Calculated properties

[GW (G0W0@PBE)] Ba2 O6 Sc1 Ta1 (P4/mmm): calculated E_gap = 2.5 eV [experimental value: Ba2 O6 Sc1 Ta1 (Fm-3m): band gap 4.66 eV (powder, diffuse reflectance)]
[LAK] Cd1 Mg1 Ni1 Y2 (Cmmm): calculated E_gap = 0.0 eV
[r2SCANh] orthorhombic La2TiO5, uniaxial strain ∥ [100]: +0.8%: calculated E_gap = 4.7 eV
[mBJ] HfZrO4 (P21/m): calculated E_gap = 5.3 eV
[PBE0@PBE] Mg1 O6 Si2 Zn1 (Cm), uniaxial strain ∥ [010]: +2%: calculated E_gap = 6.3 eV
[LDA] Ga-jadeite (NaGaSi2O6), uniaxial strain ∥ [100]: +1.5%: calculated E_gap = 4.0 eV
[HSE06@PBE] Be1 Li1 N1 (P21/c): calculated E_gap = 3.9 eV
[LDA] InAlSe2Te (Cm), +0.75% uniaxial strain along [100]: calculated E_gap = 0.0 eV
[LDA] Ge3 Pt1 Sr1 (I4mm): calculated E_gap = 0.0 eV [experimental value: band gap 0 eV (BaNiSn3 type, a metal, no gap)]
[WC] Co4 Mo1 Ru2 W1 (Amm2), +3% biaxial strain in (001), no Poisson relaxation: calculated E_gap = 0.0 eV
[HSE06@PBE] Mg3 S4 Zn1 (C2/m): calculated E_gap = 2.7 eV
[PBE+rVV10L] Se4 Ti1 Zr1 (Imma): calculated E_gap = 0.0 eV
[LDA] Mo1 S1 Se3 W1 (P3m1): calculated E_gap = 0.6 eV
[revPBE+D3(BJ)] ZnGeN2 (zinc germanium dinitride) (R3m), shear strain of +2.25% between the [11-20] and [1-100] directions (remark: doubtful: the gap is so narrow that the bands may be crossed or inverted): calculated E_gap = 0.0 eV [experimental value: unstrained ZnGeN2 (Pna21): band gap 3.42 eV (powder)]
[GGA-PBE] HfSi5N8 (Pm): calculated E_gap = 3.0 eV
[GGA-PBE] Sc2O3 (scandium(III) oxide) (R-3c): calculated E_gap = 4.2 eV [experimental value: Sc2O3 (Ia-3): band gap 5.7 eV]